First-principles data

Within r2SCAN, Ta2NbVO10 (Pmm2) is found to have a directionally averaged hole effective mass (harmonic mean) of 2.340 m_0.
Within r2SCAN, aluminum arsenate (AlAsO4) (#113) is found to have a calculated E_gap of 2.36 eV.
Within HSE06@PBE, a sheet of tungsten diselenide (WSe2) is found to have a VBM depth below vacuum of 5.26 eV.
Within GFN1-xTB (tight binding), CoNi3Si8 (#166) (+2% [100] uniaxial strain) is found to have an average volume per atom of 14.6 Å^3/atom.
MgZnSnSe4 (I-4) (+0.75% shear strain between [001] and [100]) was studied in PBEsol, where its conduction-band effective mass equals 0.16 m_0.
TaVO4 (#14) was studied in PBEsol, where its mass density equals 7.512 g/cm3, its average nearest-neighbor distance ⟨dNN⟩ equals 1.982 angstrom, its a equals 5.540 angstrom, its lattice parameter b equals 4.702 angstrom, its lattice parameter c equals 5.558 angstrom and its β (conventional cell) equals 115.4 °.
MgS2 (C2/m) was studied in PBE, where its average volume per atom equals 21.3 Å^3/atom.
Within r2SCAN, Ti3Nb2Ru5 (#10) is found to have a minimum distance from Ti to its nearest neighbors of 2.645 angstrom and a longest center-to-vertex distance in the Ti coordination polyhedron of 2.691 angstrom.
Ba2ZrSnO6 (#225) (under 6 GPa pressure) was studied in r2SCAN, where its average volume per atom equals 14.0 Å^3/atom.
K2PbAs2 (#72) (at the lattice parameters of K2GeAs2) was studied in r2SCAN (remark: without LO-TO splitting), where its highest optical phonon frequency at Γ equals 221 cm-1.
Cd7SSe2Te4 (#8) (-1.6% biaxial strain parallel to (001)) was studied in PBE, where its a equals 31.87 angstrom, its lattice parameter b equals 4.456 angstrom, its lattice parameter c equals 6.507 angstrom, its mass density equals 5.453 g/cm3, its average nearest-neighbor distance ⟨dNN⟩ equals 2.697 angstrom and its minimum distance from S to its nearest neighbors equals 2.574 angstrom.
NiAu (P4/mmm) (spins ferromagnetic) was studied in PBEsol, where its net magnetization equals 0.16 Bohr magnetons per atom.
ScLaBiFeO6 (#146) (+1.5% [0001] uniaxial strain) was studied in r2SCAN (remark: not the ground state), where its net magnetization equals 0.50 Bohr magnetons per atom.
ordered Al1.5Ga0.5Se3 (#146) was studied in r2SCAN (remark: doubtful: it includes the strain energy of another functional's geometry), where its ΔHf equals -0.81 eV atom⁻¹.
aluminum thiophosphate (AlPS4) (#112) (+2% biaxial strain parallel to (001)) was studied in rev-vdW-DF2, where its E(ε) − E(0) equals 3.561 meV/atom and its average in-plane stress (tensile positive) equals 1.181 GPa.
HfPbGeSiO8 (P-1) was studied in LAK, where its conduction-band effective mass equals 0.40 m_0.
Experiment gives unstrained LiNbO2 (P63/mmc) a volume of 9.66 Å³/atom (diffraction). Within PBEsol, lithium niobite (LiNbO2) (-2% biaxial strain parallel to (11-20)) is found to have an average volume per atom of 9.1 Å^3/atom.
HfWO5 (I4mm) (at 3 GPa) was studied in PBEsol (remark: doubtful), where its directionally averaged hole effective mass (harmonic mean) equals 1.493 m_0.
Within PBEsol, Sr2BiTaO6 (#25) (under 6 GPa pressure) is found to have an a of 3.938 angstrom, a lattice parameter b of 7.559 angstrom, a lattice parameter c of 5.163 angstrom, a mass density of 7.144 g/cm3, an average nearest-neighbor distance ⟨dNN⟩ of 2.075 angstrom and a minimum distance from Sr to its nearest neighbors of 2.364 angstrom.
Experiment gives CO2 (alpha-CO2 (cubic), Pa-3) a highest zone-centre phonon of 2344 cm⁻¹ (film, 65 K, infrared transmission spectroscopy). CO2 (P3221) (at 5 GPa) was studied in PBEsol (remark: without LO-TO splitting), where its highest optical phonon frequency at Γ equals 1199 cm-1.
Within PBEsol, KTi2CP (P4mm) (remark: without LO-TO splitting) is found to have a highest optical phonon frequency at Γ of 593 cm-1.
Experimentally, KBr (Fm-3m) has a static permittivity of 4.9. KBr (Pm-3m) was studied in PBEsol, where its static dielectric constant κ equals 8.3.
Within MACE-MPA-0 (machine-learned potential), WCrB8 (#12) is found to have an average volume per atom of 8.1 Å^3/atom.
FePI (Pmn21) (-1% uniaxial strain along [010]) was studied in PBEsol (remark: doubtful), where its lattice parameter b equals 5.054 angstrom, its minimum distance from I to its nearest neighbors equals 2.564 angstrom and its longest center-to-vertex distance in the I coordination polyhedron equals 2.830 angstrom.
Within r2SCAN, SrLa2TiO6 (#155) is found to have a directionally averaged hole effective mass (harmonic mean) of 3.754 m_0.
In the lab, PtBi2 (pyrite, Pa-3) shows a density of 13.526 g/cm³ (298 K). platinum dibismuthide (PtBi2) (#139) was studied in PBE+D3(BJ), where its a equals 3.394 angstrom, its lattice parameter c equals 12.62 angstrom, its mass density equals 14.00 g/cm3, its average nearest-neighbor distance ⟨dNN⟩ equals 2.971 angstrom, its minimum distance from Bi to its nearest neighbors equals 2.971 angstrom and its longest center-to-vertex distance in the Bi coordination polyhedron equals 2.971 angstrom.
Within r2SCAN, GeSi14C (#156) (+1.6% [11-20] uniaxial strain) is found to have a DOS near EF (about ±0.4 eV) of 0.057 states/eV per atom.
Within PBE+D3(BJ), TaMoS2Te2 (P-6m2) is found to have an average volume per atom of 21.0 Å^3/atom.
TiTaNb2N4 (R-3m) was studied in PBEsol, where its a equals 3.057 angstrom, its lattice parameter c equals 30.29 angstrom, its mass density equals 9.563 g/cm3 and its average nearest-neighbor distance ⟨dNN⟩ equals 2.153 angstrom.
Within PBE, ordered Mg0.25Hg0.375Zn0.375S (#156) (-1% biaxial strain parallel to (0001)) is found to have an average volume per atom of 23.1 Å^3/atom.
ordered AlP0.5As0.25Sb0.25 (#25) (+2% [010] uniaxial strain) was studied in PBEsol0, where its calculated lowest direct band-gap energy E_dir equals 1.825 eV.
Within PBEsol, Al6P5As (#156) is found to have an average volume per atom of 20.8 Å^3/atom.